DFT results

Calculations on a sheet of WMo2ReS8 (+2% uniaxial strain along a shortest lattice vector, other dimensions held) with r²SCAN+rVV10 yield a work function φ of 4.35 eV.
Calculations on Fe5Ir (P4/mmm) with GGA-PBEsol yield a unit cell dimension a of 2.806 Å, a length of lattice vector c of 8.770 Å, a theoretical density of 11.34 g/cm^3 and a mean nearest-neighbor separation of 2.439 Å.
Calculations on Ca2AlBiO6 (No. 87) with r²SCAN yield a formation energy per atom of -2.50 eV per atom.
With PET-OMat-S+D3(BJ) (machine-learned potential), we obtain for alpha-MnMoO4-type CrVO4 an atomic volume of 12.3 Å³ per atom. Measurements on CrVO4 (C2/m) find a volume of 11.66 Å³/atom (293 K, diffraction).
Calculations on C11H15AgCl2N2O2 (P1) with GGA-PBEsol (remark: doubtful: it includes the strain energy of another functional's geometry) yield a formation energy per atom of -0.23 eV per atom.
Calculations on PtNiAl2 (No. 221) with vdW-DF2 (remark: doubtful: it includes the strain energy of another functional's geometry) yield a formation energy per atom of -0.74 eV per atom.
With r²SCAN, we obtain for BaAgNiAl5 (C2/m) (+0.75% uniaxial strain along [010]) a density of states within about 0.4 eV of the Fermi energy of 0.299 states/eV per atom, an energy relative to the unstrained structure of 0.360 meV atom⁻¹ and a uniaxial tensile stress (negative in compression) of 0.816 GPa.
Calculations on C5H13Cl3N2Cd (No. 4) (lattice fixed to that of C5H13Cl3N2Zn) with HLE17 yield a me* of 1.80 m0.
Calculations on Se (No. 12) (under 8 GPa) with rVV10 yield a calculated Eg of 0.00 eV. Measurements on Se (P3121) at ambient pressure find a band gap of 1.74 eV.
Calculations on Ti3CrCN (No. 38) (120° spin spiral) with DFT-LDA yield a density of states within about 0.4 eV of the Fermi energy of 0.600 states/eV per atom, a largest atomic spin magnetic moment of 0.240 Bohr magnetons and an energy relative to the ferromagnetically initialized state of -1.202 meV per Cr atom.
With GGA-PBEsol, we obtain for TiTa2NiSi4 (No. 6) a theoretical density of 8.407 g/cm^3, a mean nearest-neighbor separation of 2.399 Å, a unit cell dimension a of 4.897 Å, a b lattice parameter of 3.697 Å, a length of lattice vector c of 6.447 Å and a conventional-cell β of 100.6 °.
Calculations on GaSbO4 (C2/m) with r²SCAN yield an atomic volume of 12.4 Å³ per atom.